Calculated properties

DFT (r2SCAN) run on CuPd3 in I4/mmm finished: volume = 14.2 Å³ per atom
r²SCAN+rVV10 run on rock salt SnSe finished: volume = 26.8 Å³ per atom [observed: volume 27.27 Å³/atom (diffraction)]
HSE06+D3 run on AgZn2InTe4 in I-42m finished: volume = 29.9 Å³ per atom
r²SCAN+rVV10 run on AlWO4F in C2/c finished: volume = 13.7 Å³ per atom
r²SCAN+rVV10 run on Mg3Cs4GeI12 in R-3m finished: volume = 40.3 Å³ per atom
DFT (r2SCAN) run on RuBaLi2Si in P4/nmm finished: volume = 24.9 Å³ per atom
DFT (r2SCAN) run on Al2PtMgO6 in R3 finished: volume = 9.5 Å³ per atom
DFT (r2SCAN) run on SnIrMnMg in F-43m finished: volume = 16.5 Å³ per atom
DFT (r2SCAN) run on SnNiLu in Pnma finished: volume = 19.2 Å³ per atom
DFT (r2SCAN) run on Ga9Ge2SiBiAs5 in Cm finished: volume = 23.6 Å³ per atom
r²SCAN+rVV10 run on MgInO(PO4) in Pnma finished: volume = 11.8 Å³ per atom
DFT (r2SCAN) run on TlBiSi2O6 in C2/c finished: volume = 14.2 Å³ per atom